With LDA, we obtain for Ir2PtGa3 [P4/mmm] a volume of 13.9 Å³ per atom.

Measurements on BeO (P63mc) find a volume of 6.90 Å³/atom (diffraction). Calculations on bromellite (beryllia) with Tersoff (force field) yield a volume of 7.4 Å³ per atom.

As measured, C6H8N2O3 (C2/c) at ambient pressure has a volume of 9.15 Å³/atom (120 K, diffraction). Calculations on C<sub>6</sub>H<sub>8</sub>N<sub>2</sub>O<sub>3</sub> [C2/c] (at a pressure of 1.5 GPa) with r2SCAN+rVV10 yield a volume of 8.0 Å³ per atom.

Calculations on LiIrPb<sub>2</sub>O<sub>6</sub> [R3] with MACE-MPA-0 (machine-learned potential) (remark: doubtful: it relaxed to a cell whose proportions differ from the given one's by over 8%) yield a volume of 14.4 Å³ per atom.

Calculations on Mn<sub>6</sub>O [P-31m] (ε_[11-20] = -2.25%, uniaxial) with PBEsol yield a volume of 9.7 Å³ per atom.

With r2SCAN, we obtain for MgSc<sub>2</sub>HfO<sub>6</sub> [R-3] a volume of 12.0 Å³ per atom.

With PET-OMat-S (machine-learned potential), we obtain for Ba<sub>2</sub>MnNbO<sub>6</sub> [Fm-3m] (remark: not the ground state) a volume of 14.0 Å³ per atom.

Calculations on LuCoNiAs<sub>2</sub> [P4/nmm] with MACE-MPA-0 (machine-learned potential) yield a volume of 15.5 Å³ per atom.